Calculated properties

Formula & Symmetry & System & lab value & Functional & Remark & Highest optical phonon frequency at Γ [cm^-1] \\
\hline
hexagonal close-packed Ni & - & -2.4% (11$\bar{2}$0) biaxial strain & - & DFT (r2SCAN) & without LO-TO splitting & 301 \\
Ta$_{2}$CaSrO$_{6}$ & Imm2, orthorhombic & - & - & SevenNet-l3i5 (machine-learned potential) & without LO-TO splitting & 680 \\
ordered GaP$_{0.8}$As$_{0.2}$ & Cm, monoclinic & - & - & PET-OMAD-S (machine-learned potential) & without LO-TO splitting & 370 \\
cubic AlSb & - & +0.8% uniaxial deformation along [110] & unstrained AlSb (F-43m): highest zone-centre phonon 319 cm⁻¹ (infrared reststrahlen reflectivity) & DFT-PBE & without LO-TO splitting & 305 \\
ordered GaP$_{0.5}$As$_{0.5}$ & P3m1, trigonal & -2% (10$\bar{1}$0) biaxial strain & - & PET-OMat-S (machine-learned potential) & without LO-TO splitting & 348 \\
Ti3C2Ge & P63/mmc & +1.5% biaxial strain in the (0001) plane, other dimensions held & unstrained Ti3C2Ge (P63/mmc): highest zone-centre phonon 664 cm⁻¹ (highest Raman-active mode, A1g, Raman spectroscopy) & DFT-PBEsol & without LO-TO splitting & 658 \\
CuInO & C2/m, monoclinic & - & - & SevenNet-l3i5 (machine-learned potential) & without LO-TO splitting & 663 \\
ordered ZnSe$_{0.5}$Te$_{0.5}$ & P3m1, trigonal & under +4.5% shear between [1$\bar{1}$00] and [0001] & - & DFT-PBEsol & without LO-TO splitting & 212 \\
Al$_{2}$AgNi$_{2}$ & R$\bar{3}$m, rhombohedral & - & - & PET-OMat-S (machine-learned potential) & without LO-TO splitting & 326 \\
ordered In$_{1.5}$Al$_{0.5}$O$_{3}$ & R3, rhombohedral & - & - & SevenNet-0 (machine-learned potential) & without LO-TO splitting & 597 \\
hexagonal ReB2 & P63/mmc & - & - & PET-OMat-S (machine-learned potential) & without LO-TO splitting & 774 \\
Ge$_{2}$ZrHfO$_{6}$ & P4/mmm, tetragonal & - & - & DFT-PBE & without LO-TO splitting & 780 \\
ordered Ga$_{0.75}$Al$_{0.25}$As & Amm2, orthorhombic & under +2.25% shear between [100] and [010] & - & GFN1-xTB (tight binding) & without LO-TO splitting & 317 \\
HfSe$_{3}$ & - & two-dimensional crystal, lattice parameters set to HfTe$_{3}$ values & - & DFT-PBEsol & without LO-TO splitting & 290 \\
HfSSe & P3m1, trigonal & +1.5% (0001) biaxial strain & - & PBE+D3(BJ) & without LO-TO splitting & 295 \\
AlY$_{2}$ScN$_{4}$ & Cmmm, orthorhombic & - & - & DFT (r2SCAN) & without LO-TO splitting & 680 \\
InSbSeTe$_{2}$ & - & two-dimensional crystal, lattice parameters set to BiSbSeTe$_{2}$ values & - & DFT-PBEsol & without LO-TO splitting & 178 \\
Cd$_{4}$YSbO$_{4}$ & P4/mmm, tetragonal & pressurized to 2.5 GPa & - & DFT-PBE & without LO-TO splitting & 454 \\
InGa3TeSe3 & P3m1 & +1% uniaxial strain along [11-20] & - & PBE+D3(BJ) & without LO-TO splitting & 287 \\
wurtzite GaAs & - & - & GaAs (P63mc): highest zone-centre phonon 267 cm⁻¹ (nanostructure, Raman scattering at room temperature) & DFT (r2SCAN) & without LO-TO splitting & 266 \\
Ti$_{2}$SrBaO$_{6}$ & P4/mmm, tetragonal & +0.75% uniaxial deformation along [001] & - & PET-OMAD-S (machine-learned potential) & without LO-TO splitting & 678 \\
w-BN & P6$_{3}$mc, hexagonal & pressurized to 8 GPa & BN (hexagonal, AA' stacking, P63/mmc) at ambient pressure: highest zone-centre phonon 1366 cm⁻¹ (Raman spectroscopy) & DFT (LDA) & without LO-TO splitting & 1148 \\
Sn$_{3}$VS$_{7}$Te & R3m, rhombohedral & - & - & SevenNet-0 (machine-learned potential) & without LO-TO splitting & 277 \\
CuNiPt$_{2}$ & P$\bar{6}$m2, hexagonal & - & - & SevenNet-0 (machine-learned potential) & without LO-TO splitting & 234 \\